U2CuP3S in P4/nmm / DFT-r2SCAN / largest atomic moment: 2.22 μB / size of the spin polarisation at Fermi level: 0.0 %
K2CaCrCl6 in P-1 / r²SCAN+rVV10 / largest atomic moment: 3.39 μB / magnetisation: 0.00 T / lead of parallel spins over the best other order: -6 meV per magnetic atom
CaLa3Co3C3 in Imm2 / DFT-r2SCAN / largest atomic moment: 1.26 μB / magnetisation: 0.00 T / size of the spin polarisation at Fermi level: 0.0 % / lead of parallel spins over the best other order: -89 meV per magnetic atom
Co(ClO4)2 in R-3 / r²SCAN+rVV10 (remark: the magnetic order is undecided) / largest atomic moment: 2.59 μB / magnetisation: 0.25 T / lead of parallel spins over the best other order: 0.0 meV per magnetic atom
VNiP in P-62m / DFT-r2SCAN / largest atomic moment: 1.29 μB / magnetisation: 0.53 T / size of the spin polarisation at Fermi level: 30 % / lead of parallel spins over the best other order: 11 meV per magnetic atom
LiCuF4 in I4_1md / DFT-r2SCAN / largest atomic moment: 1.17 μB / magnetisation: 0.00 T / lead of parallel spins over the best other order: -42 meV per magnetic atom
MnCrGeO6 in Pmn2_1 / r²SCAN+U (remark: the magnetic order is undecided) / largest atomic moment: 2.63 μB / magnetisation: 0.69 T / size of the spin polarisation at Fermi level: 100 % / lead of parallel spins over the best other order: 3 meV per magnetic atom
LuFe2 in P6_3/mmc / DFT-r2SCAN / largest atomic moment: 2.55 μB / magnetisation: 0.94 T / size of the spin polarisation at Fermi level: 63 % / lead of parallel spins over the best other order: 28 meV per magnetic atom; vs measured: LuFe2 (C15 cubic Laves, Fd-3m): ordered moment = 1.7 μB (for Fe, neutron diffraction); LuFe2 (Fd-3m): net moment = 0.967 μB/atom